First-principles data

| crystal | space group | case | theory | remark | result | measured |
|---|---|---|---|---|---|---|
| (135) orthorhombic Ge5Y3 surface | - | - | r²SCAN | - | γ_surf 0.90 J/m² | - |
| OZr3 | R32 | - | r²SCAN | - | ρ_calc 6.69 g/cm3; energy above the convex hull of competing phases -12 meV/atom; energy of cohesion 6.50 eV per atom; D(EF) 0.37 per eV per atom | - |
| Ca7N2Tl3 | Cmmm | - | r²SCAN | - | ρ_calc 5.21 g/cm3; energy above the convex hull of competing phases 7 meV/atom; energy of cohesion 3.29 eV per atom; D(EF) 0.42 per eV per atom | - |
| BaCa2MgO8Si2 | P-3 | temperature: 300, mass of: Ba, mass: 40.1 | Boltzmann equation in r2SCAN, with Ba's mass set to 40.1 | - | 4-phonon to total scattering rate ratio τ_4ph⁻¹/τ_tot⁻¹ for heat-carrying modes with one element's mass rescaled (phonon BTE, r2SCAN, 300 K) 14.1 %; phonon mean free path at 50% cumulative lattice thermal conductivity at 300 K (BTE, r2SCAN, one element's mass changed) 17.0 nm; lattice thermal conductivity along the a axis at 300 K from the Boltzmann transport equation in r2SCAN with the atomic mass of one element changed 4.09 W/m·K; κL along b at 300 K (r2SCAN, phonon BTE, modified mass for one element) 4.09 W/m·K | - |
| Ca4CdO5 | R-3m | temperature: 300 | Boltzmann equation in PET-MAD, on a structure that the potential relaxed and DFT didn't | - | directionally averaged lattice contribution to the thermal conductivity at 300 K (MLFF + BTE) 7.71 W/m·K; κL along the highest-κL direction (BTE, MLIP, 300 K) 9.53 W/m·K; MLIP-BTE phonon thermal conductivity at 300 K, minimised over all directions 4.08 W/m·K; highest-to-lowest directional ratio of lattice thermal conductivity κl at 300 K obtained by solving the BTE with a machine learning potential (MLP) 2.33; directionally averaged lattice thermal conductivity κL of the isotopically pure crystal at 300 K from the phonon BTE with an ML potential 7.89 W/m·K; avg. phonon linewidth/frequency (300 K, BTE, ML potential) 2.20 % | - |
| Cs2Re2S5 | R-3c | - | r2SCAN+rVV10 | - | cell volume per atom 28.7 Å³ per atom | volume 29.16 Å³/atom (diffraction) |
| Al2O5V | Cmcm | - | r²SCAN | the magnetic order is undecided | maximum local magnetic moment 0.78 μB; magnetisation μ0M 0.15 T; energy of the lowest non-ferromagnetic order relative to the ferromagnetic state 0.0 meV per magnetic atom | - |
| chalcopyrite CuGaTe2 | I-42d | temperature: 300 | Boltzmann equation in PBEsol | - | average lattice thermal conductivity at 300 K from the Boltzmann transport equation (PBEsol) 12.86 W/m·K; lowest directional κL at 300 K from the PBEsol phonon Boltzmann transport equation 12.79 W/m·K; κL,max/κL,min at 300 K from the PBEsol phonon BTE 1.01; average fractional linewidth Γ/ω at T = 300 K from the phonon BTE with PBEsol force constants 1.01 %; coherence fraction κC/κL at 300 K (PBEsol, BTE) 1.43 % | thermal conductivity 0.064 W/(cm K) (chalcopyrite) |
| GeO8Sn3 | Immm | - | DD-r2SCANH with spin-orbit coupling | - | offset of the lowest direct gap above the band gap computed with DD-r²SCANH 0.00 eV | - |
| Au5K | P6/mmm | element: Au | PBEsol, harmonic | - | lowest zone-centre optic phonon wavenumber calculated with PBEsol (negative when imaginary) 63 cm⁻¹; GGA-PBEsol frequency of the top Gamma-point phonon excluding the LO shift 176 cm⁻¹; lowest phonon frequency at cell-doubling q-points (PBEsol, negative if imaginary) 33 cm⁻¹; PBEsol frequency of the most unstable phonon mode (negative, or 0 if no mode is unstable) 0 cm⁻¹; upper edge of the PBEsol phonon spectrum 194 cm⁻¹; average phonon frequency (PBEsol) 98 cm⁻¹ | - |
| As2S4Sb | P1 | - | at 0 K, r2SCAN+rVV10 | - | largest linear electro-optic coefficient at constant strain 23.07 pm/V; maximum n³r (clamped) 737.6 pm/V; maximum clamped electro-optic figure of merit n³r/ε (ε along the field) 30.72 pm/V | - |
| In2Ge2O7 | Fd-3m | - | Boltzmann equation in r2SCAN | - | off-diagonal fraction κOD/κL at 300 K (BTE, r2SCAN) 35.67 %; ratio of κL in the most conductive direction to that in the least conductive at 300 K (Boltzmann transport, r²SCAN) 1.00; smallest eigenvalue of the κL tensor at 300 K (r2SCAN-BTE) 2.54 W/m·K; r2SCAN BTE mode-averaged phonon linewidth normalized by frequency at 300 K 5.60 %; orientation-averaged phonon thermal conductivity at 300 K from r²SCAN Boltzmann transport calculations 2.54 W/m·K | - |
| Al6Fe5 | Immm | - | r2SCAN+rVV10 | - | modulus of elasticity in shear 81 GPa; Young's modulus (Y) 201 GPa | - |
| InPt2Se3 | P-3m1 | - | r2SCAN+rVV10 | - | modulus of elasticity in shear 31 GPa; Young's modulus (Y) 80 GPa | - |
| CaHgP4Sn2 | I-4 | - | Boltzmann equation in r2SCAN+rVV10 | - | off-diagonal fraction κOD/κL at 300 K (BTE, r2SCAN) 15.58 %; r2SCAN+rVV10 anisotropy ratio (max/min) of the lattice thermal conductivity at 300 K 1.3; minimum over directions of the lattice thermal conductivity (LTC) at 300 K using r²SCAN with a dispersion correction 0.71 W/m·K; r2SCAN+vdW average phonon linewidth-to-frequency ratio at 300 K 3.2 %; orientation-averaged phonon thermal conductivity at 300 K from r²SCAN Boltzmann transport calculations 0.85 W/m·K | - |
| (100) orthorhombic Cu8S6Si surface | - | - | r²SCAN | - | γ_surf 0.33 J/m² | - |
| GePb3S4 | Pmn2_1 | - | r2SCAN+rVV10 | - | E_f -0.55 eV per atom | - |
| NTi3Zn | Cmcm | - | phonons alone in r2SCAN, at 300 K | - | electron mean free path λ at 300 K (r2SCAN) 3.4 nm | - |
| HfNbP | P-62m | - | HSE06, intrinsic part, bands filled at 300 K | - | spin Hall conductivity (HSE06) -958 ħ/e S/cm; HSE06 spin Hall conductivity with spin polarization parallel to the spin current 338 ħ/e S/cm | - |
| NiPdSi2 | Pmc2_1 | - | r²SCAN | - | λep⟨(ħω)²⟩ 195 meV²; logarithmic moment ω_log of the Eliashberg spectral function at the r2SCAN level 19.6 meV | - |
| (0001) BiSbTe3 surface | R3m | - | r2SCAN+rVV10 | - | γ_surf 0.16 J/m² | - |
| Bi3LuO6 | R-3 | - | r²SCAN | - | ω_max(Γ) without LO-TO splitting 656 cm⁻¹; scattering efficiency S of the strongest band at Raman shifts from 120 to 400 cm⁻¹ 604.2 10⁻⁹ per cm and steradian; area of the most intense Raman band in the 120–400 cm⁻¹ range as a percentage of the full-spectrum area 13 %; combined scattering efficiency of all Raman peaks from 120 to 400 cm⁻¹ (longitudinal optical phonons omitted) 2356.8 10⁻⁹ per cm and steradian | - |
| MgZnTe2 | P-4m2 | - | r²SCAN | - | modulus of elasticity in shear 18 GPa; Young's modulus (Y) 47 GPa | - |
| rutile (O2Ti) | - | wavelength: 589 | HSE06 with independent particles, at 589 nm | - | HSE06 refractive index at 589 nm (for photon energies below the direct gap) 2.44; 589 nm birefringence with the HSE06 hybrid functional (if the photon energy is less than the direct gap) 0.194 | - |